{"compound": "TiYAl2O6", "space_group": "P4/mmm", "method": "MACE-MPA-0 (machine-learned potential)", "shear modulus (Hill average) [GPa]": 105.8, "Young's modulus (Hill average) [GPa]": 271.1, "elastic constant C11 [GPa]": 389.9, "elastic constant C12 [GPa]": 120.4, "elastic constant C13 [GPa]": 117.8, "elastic constant C33 [GPa]": 367.2}
{"compound": "InGaMgO4", "space_group": "R3m", "method": "PET-MAD-S 1.6+D3(BJ) (machine-learned potential)", "volume [Å³/atom]": 11.5}
{"compound": "NiPdSi2", "space_group": "P21", "system": "+3% isotropic strain within the (100) plane", "method": "r²SCAN", "density of states within about 0.2 eV of the Fermi level [states/eV per atom]": 0.225, "energy relative to the unstrained cell [meV/atom]": 7.658, "mean in-plane stress, positive in tension [GPa]": 1.891}
{"compound": "Zn2HfO4", "space_group": "Fd-3m", "method": "SevenNet-0+D3(BJ) (machine-learned potential)", "volume [Å³/atom]": 11.8}
{"compound": "KLaTi2O6", "space_group": "Amm2", "method": "RPBE", "volume [Å³/atom]": 12.8}
{"compound": "Mg4PBr5", "space_group": "P-62m", "system": "lattice fixed to that of Mg4PCl5", "method": "PBE0@PBE", "computed band gap [eV]": 4.28}
{"compound": "Zr2CSi", "space_group": "R-3m", "method": "revPBE", "density of states within about 0.2 eV of the Fermi level [states/eV per atom]": 0.369, "mean Fermi velocity [10⁵ m/s]": 5.488}
{"compound": "Zr4C3N", "space_group": "Pm-3m", "method": "GGA-PBEsol", "bulk modulus [GPa]": 246}
{"compound": "Ta2NbCrV2C4", "space_group": "Pm", "method": "AM05", "formation energy [eV/atom]": -0.49}
{"compound": "orthorhombic SiS2", "system": "-2.25% uniaxial strain parallel to [010]", "method": "PBE+D3", "volume [Å³/atom]": 24.5, "expt.": "unstrained SiS2 (Ibam): volume 24.65 Å³/atom (diffraction)"}
{"compound": "H2MnO2", "space_group": "C2/m", "method": "rev-vdW-DF2", "volume [Å³/atom]": 8.8, "expt.": "H2MnO2 (P-3m1): volume 8.20 Å³/atom (300 K, diffraction)"}
{"compound": "B2 NiAl", "space_group": "Pm-3m", "system": "-3% equibiaxial strain in (110), other strain components zero", "method": "EAM (force field)", "energy relative to the unstrained cell [meV/atom]": 27.51, "mean in-plane stress, positive in tension [GPa]": -14.13}